Formula; Space group; System; Functional; Remark; Calculated band gap [eV]; measured
InGa4P2As3; Imm2; -3% biaxial strain in the (001) plane; r²SCAN+rVV10; -; 1.1; -
Au6Sn5; C2/c; -; DFT-PBEsol; -; 0.0; -
CoFe2Mn3; P2/m; (010) biaxial strain, ε = -1.5%; hybrid DFT (HSE06); -; 0.0; -
Ag2GeHgS2Se2; Fmm2; -; DFT-PBEsol; -; 0.0; -
PtSe6Ti2; C2/m; at 1.5 gigapascals; HISS; doubtful; 0.3; -
AsAuC2Ti4; P-6m2; uniaxial strain ε = +4.5% along [11-20]; DFT (r2SCAN); -; 0.0; -
AuIn2; Fm-3m; +1.5% uniaxial strain along [111]; hybrid DFT (HSE06); -; 0.0; unstrained AuIn2 (Fm-3m): band gap 0 eV (a metal, no gap)
AgAlInSc; Pmmm; uniaxial strain ε = -1.5% along [010]; rSCAN; -; 0.0; -
uranium nitride chloride; P4/nmm; -; hybrid DFT (HSE06); doubtful; 0.7; -
H4PtSr; Immm; +1.12% [001]/[100] shear strain; HISS; -; 2.8; -
PbMnWO6; P312; on the lattice of BaMnWO6; DFT (r2SCAN); -; 1.8; -
MgTe; R-3m; -; HSE12s; -; 2.7; MgTe (zincblende, F-43m): band gap 3.4 eV (direct, low temperature)
PtS6SnTi; R3; (0001)-plane biaxial strain: +2%, cell clamped out of plane; r²SCAN+D3(BJ); -; 0.7; -
AsCa2Cs2P; P21/m; -; DFT (r2SCAN); -; 1.9; -
Cl7FeTe; P1; at 2 gigapascals; r²SCAN0; -; 4.0; -
HfS2SnTe2; P-3m1; (0001) biaxial strain, ε = -1%; HSE06+D3(BJ); -; 0.0; -
C5H6N2O5; P-1; at 1 gigapascals; DD-RSH-CAM; -; 5.0; -
In3Pd4; R-3; uniaxial strain ε = +2.25% along [1-100]; hybrid DFT (HSE06); -; 0.0; -
rock-salt sodium chloride; -; (110)-plane biaxial strain: +2.25%, cell clamped out of plane; DFT (r2SCAN); -; 5.8; unstrained NaCl (Fm-3m): optical gap 7.9 eV (lowest absorption peak)
C16Co2F24S8; P-1; -; hybrid DFT (HSE06); -; 1.6; -
LaGaN2; P3121; -; DFT-PBEsol; -; 2.6; -
B6MgNb2; P6/mmm; -; hybrid DFT (HSE06); -; 0.0; -
CaMoSe4; I41/a; -; hybrid DFT (HSE06); -; 0.7; -
O10P2TaV; P4mm; at 2 gigapascals; N12; -; 1.4; -